SevenNet-l3i5 (machine-learned potential) gives Ag3Mn3VS8 (space group R-3m) (+0.75% biaxial strain in the (0001) plane) a mean atomic volume of 18.9 Å3/atom.
r²SCAN predicts that AlSc5ZrAs2 (space group Amm2) has a mean atomic volume of 20.9 Å3/atom.
MACE-MPA-0 (machine-learned potential) predicts that TaPb2ScO6 (space group I4/m) has a mean atomic volume of 13.8 Å3/atom.
GGA-PBEsol predicts that Fe5Pt3 (space group I-4m2) (at 3 GPa) has a mean atomic volume of 12.8 Å3/atom.
r²SCAN predicts that GaCr6Ge (space group Pm-3) (+1.2% biaxial strain parallel to (001)) has a mean atomic volume of 11.9 Å3/atom.
GFN1-xTB (tight binding) predicts that TiC (space group P-6m2) has a mean atomic volume of 10.5 Å3/atom. Experiment gives TiC (Fm-3m) a volume of 10.13 Å³/atom (diffraction).
GGA-PBEsol gives Cr3Mo5 (space group Im-3m) a mean atomic volume of 13.9 Å3/atom.
r²SCAN gives ZrY2O2 (space group I4/mmm) a mean atomic volume of 22.2 Å3/atom.
MACE-MPA-0 (machine-learned potential) predicts that W2Si3C5 (space group Imm2) (-1.5% strain applied along the [010] axis) has a mean atomic volume of 11.5 Å3/atom.
GAM predicts that Hg2Cd4SeSTe4 (space group C222) (+0.5% biaxial strain parallel to (001)) has a mean atomic volume of 35.6 Å3/atom.
EAM (force field) predicts that Al3Co4Ti2 (space group P-3m1) has a mean atomic volume of 14.1 Å3/atom.
OFR2 predicts that TlAu (space group Pnma) has a mean atomic volume of 23.2 Å3/atom.